Calculated properties

At the revPBE level, LaSc2BiO6 [R3] (remark: doubtful: it includes the strain energy of another functional's geometry) shows a formation energy of -2.8 eV/atom.

As measured, Ag2F (P-3m1) has a formation enthalpy of -211 kJ/mol (298.15 K). According to r²SCAN+SOC, silver subfluoride (Ag2F) [P-3m1] (remark: doubtful: it includes the strain energy of another functional's geometry) has a formation energy of -0.8 eV/atom.

At the PBE level, NbW2CrP2 [P4mm] shows a formation energy of -0.3 eV/atom.

According to LDA, D1a MoNi4 has a formation energy of -0.1 eV/atom.

At the r2SCAN level, Li2Ag2Sn2SbAs3 [Fmm2] (remark: doubtful: it includes the strain energy of another functional's geometry) shows a formation energy of -0.2 eV/atom.

According to PET-MAD-S 1.6 (machine-learned potential), Ba2Li2CS [P-6m2] has a formation energy of -0.5 eV/atom.

At the PBE level, TiPdSi2 [Pmc21] (remark: doubtful: it includes the strain energy of another functional's geometry) shows a formation energy of -0.5 eV/atom.

According to PBE+D3(BJ), InGaAl2P4 [Cm] (remark: doubtful: it includes the strain energy of another functional's geometry) has a formation energy of -0.4 eV/atom.

According to PBE, HfZrW3Ti3Si8 [Pmm2] has a formation energy of -0.3 eV/atom.

When Pt2Si (I4/mmm) is measured, the formation enthalpy is -190 kJ/mol, or -0.64 eV/atom (298.15 K, calorimetry). According to AM05, diplatinum silicide [P-62m] has a formation energy of -0.7 eV/atom.

According to PBEsol, lithium indium telluride [P3m1] has a formation energy of -0.5 eV/atom.

At the MACE-MPA-0 (machine-learned potential) level, MgCd2O3 [P3m1] shows a formation energy of -1.6 eV/atom.

According to PBE, Mn3Co3AsP2 [P-62m] has a formation energy of -0.5 eV/atom.

At the PBE level, CsRbPb2Cl3IBr2 [Pmm2] (remark: doubtful: it includes the strain energy of another functional's geometry) shows a formation energy of -1.5 eV/atom.

As measured, Pr2O3 (P-3m1) has a formation enthalpy of -1810 kJ/mol (powder, 298 K, solution calorimetry). According to SevenNet-0 (machine-learned potential), Pr2O3 [P-3m1] has a formation energy of -3.3 eV/atom.

At the PBEsol level, Sc3Ga2N5 [C2/m] shows a formation energy of -1.3 eV/atom.

At the PET-MAD-S 1.6 (machine-learned potential) level, TiTaSi4 [P2/c] shows a formation energy of -0.5 eV/atom.

According to PET-OMat-S (machine-learned potential), a sheet of HgGeCl6 has a formation energy of -0.9 eV/atom.

According to LDA, NiCu3 [R-3m] has a formation energy of 0.0 eV/atom.

Experimentally, CsHSO4 (P21/c) has a formation enthalpy of -274 kcal/mol (298 K). According to SevenNet-0 (machine-learned potential), cesium bisulfate [P21/c] has a formation energy of -1.6 eV/atom.

According to PBEsol, NbRu2Al [Fm-3m] has a formation energy of -0.6 eV/atom.

At the PBE+D3(BJ) level, InGaSSe [Cm] shows a formation energy of -0.6 eV/atom.

At the PBE level, RuIrZnSn [P4mm] (remark: doubtful: it includes the strain energy of another functional's geometry) shows a formation energy of 0.0 eV/atom.

At the PET-MAD-S 1.6 (machine-learned potential) level, a sheet of Sb2TaNbS8 shows a formation energy of -0.7 eV/atom.